A substitutional carbon impurity at the nitrogen site (site 2 of 4) in monoclinic Si2GeN4 [P21/m] (sublattice concentration 1/16) was studied in WC, where its calculated width of the largest electronic gap close to EF equals 2.380 eV and its calculated E_LUMO − E_HOMO equals 0.589 eV. A substitutional nitrogen impurity at the oxygen site (site 2 of 4) in rhombohedral NiO8ICl [R3] (sublattice concentration 1/24) was studied in r2SCAN, where its calculated width of the largest electronic gap close to EF equals 1.205 eV and its calculated E_LUMO − E_HOMO equals 1.205 eV. S substituting for F (3-fold site) in SrF2 [Pnma] (1 in 16) was studied in PBE0@PBE, where its calculated width of the largest electronic gap close to EF equals 4.566 eV, its calculated E_LUMO − E_HOMO equals 2.712 eV, its total spin magnetic moment of the cell equals 1 μB and its largest local spin magnetic moment μ_spin equals 0.431 μB. Within HSE06, a substitutional calcium impurity at the strontium site in fluorite-type SrCl2 [Fm-3m] (sublattice concentration 1/16) is found to have a calculated width of the largest electronic gap close to EF of 6.692 eV and a calculated E_LUMO − E_HOMO of 6.692 eV. As measured, undoped SrCl2 (Fm-3m) has a band gap of 7.5 eV (Cl K and L2). A substitutional oxygen impurity at the nitrogen site in a sheet of BN (sublattice concentration 1/16) was studied in PBEsol, where its calculated width of the largest electronic gap close to EF equals 4.445 eV and its calculated E_LUMO − E_HOMO equals 0.000 eV. The neutral lead vacancy (site 1 of 2) in orthorhombic lead tin oxide (PbSnO2) [Pmm2] (periodic cell with 24 atoms) was studied in rVV10, where its calculated width of the largest electronic gap close to EF equals 0.597 eV and its calculated E_LUMO − E_HOMO equals 0.000 eV. A substitutional cadmium impurity at the yttrium site (site 3 of 4) in orthorhombic yttrium indium nitride (YInN2) [Imm2] (sublattice concentration 1/8) was studied in r²SCAN+D3(BJ)-ATM, where its calculated width of the largest electronic gap close to EF equals 0.308 eV and its calculated E_LUMO − E_HOMO equals 0.000 eV. Within PBE, a substitutional silver impurity at the zinc site (site 1 of 2) in β-ZnP2 (6.25% Ag-doped) is found to have a calculated width of the largest electronic gap close to EF of 0.754 eV and a calculated E_LUMO − E_HOMO of 0.000 eV. In experiments on undoped ZnP2 (beta, monoclinic, P21/c), the band gap is 1.6 eV (exciton optical spectroscopy). Within AM05, a neutral Te vacancy in a sheet of InTe (36-atom cell) is found to have a calculated width of the largest electronic gap close to EF of 0.723 eV and a calculated E_LUMO − E_HOMO of 0.723 eV. Within HSE06@PBE, M'-YTaO4 [P2/c] is found to have a calculated width of the largest electronic gap close to EF of 5.972 eV and a calculated E_LUMO − E_HOMO of 5.972 eV. Experimentally, it has an optical gap of 5.1 eV (at an unstated temperature, from absorption and luminescence, on a powder). SC16 AlAs was studied in PBE0, where its calculated width of the largest electronic gap close to EF equals 1.617 eV and its calculated E_LUMO − E_HOMO equals 1.617 eV. As measured, AlAs (phase not stated) has a band gap of 2.2 eV (at 0 or 4 K). Within HSE06, orthorhombic magnesium zinc sulfide (Mg7ZnS8) [Cmmm] is found to have a calculated width of the largest electronic gap close to EF of 2.888 eV and a calculated E_LUMO − E_HOMO of 2.888 eV. A neutral O vacancy in MgZnO2 [P-4m2] (32-atom cell) was studied in HSE06@PBE, where its calculated width of the largest electronic gap close to EF equals 3.029 eV and its calculated E_LUMO − E_HOMO equals 3.029 eV. Experimentally, Mg0.5Zn0.5O (alloy) has a band gap of 4.5 eV (film). Within HSE06, tetragonal strontium manganese oxide (SrMnO3) [I4/mcm] is found to have a calculated width of the largest electronic gap close to EF of 1.781 eV, a calculated E_LUMO − E_HOMO of 1.781 eV and a largest local spin magnetic moment μ_spin of 2.820 μB. In experiments on SrMnO3 (4H hexagonal perovskite, P63/mmc), the band gap is 2.5 eV (film, UV-Vis transmission). In experiments on SrMnO3 (cubic, Pm-3m), the ordered moment is 2.6 μB (for Mn, 77 K). A substitutional bismuth impurity at the calcium site in tetragonal strontium calcium titanium oxide (SrCaTi2O6) [I-42m] (sublattice concentration 1/4) was studied in HSEsol (remark: doubtful: the cells may be in different spin or electronic states, so their differences needn't come from the stated change), where its calculated width of the largest electronic gap close to EF equals 3.483 eV. Within vdW-DF-cx, orthorhombic lithium tantalum niobium oxide (Li2TaNbO6) [Amm2] is found to have a calculated width of the largest electronic gap close to EF of 3.374 eV and a calculated E_LUMO − E_HOMO of 3.374 eV.